ordered Mg0.2Zn0.8O [R-3m], -1.5% biaxial strain in the (0001) plane; HSE06; calculated Eg (direct): 3.246 eV; vs experiment: Mg0.2Zn0.8O (alloy, Fm-3m): smallest direct gap = 4.73 eV (film, abstract says band gap)
ordered AlSe0.5S0.5, two-dimensional structure, +3% biaxial strain in its plane; HSE06@PBE; calculated Eg (direct): 3.437 eV
yttrium orthoniobate (YNbO4) [I-4m2], +2% uniaxial strain along [110]; HSE06@PBE; calculated Eg (direct): 4.214 eV; vs experiment: unstrained YNbO4 (C2/c): optical gap = 4.3 eV (luminescence excitation spectrum)
natrite (disodium carbonate), -1.5% biaxial strain in the (001) plane; HSE06@PBE; calculated Eg (direct): 6.085 eV
zinc metagermanate (ZnGeO3) [C2/c], +3.6% uniaxial strain along [001]; PBE; calculated Eg (direct): 2.233 eV
LiSbO2 [P4mm], +0.8% uniaxial strain along [110]; HSE06@PBE (remark: doubtful: the step to a band edge, which was taken from another method's bands, may not hold here); calculated Eg (direct): 2.033 eV
bismuth indium gallium oxide (BiIn2GaO6) [R3]; PBEsol0; calculated Eg (direct): 4.184 eV
wurtzite AlP [P63mc]; LDA (VWN); calculated Eg (direct): 2.258 eV; vs experiment: AlP (zincblende, F-43m): smallest direct gap = 3.62 eV (300 K, excitonic gap, photoluminescence)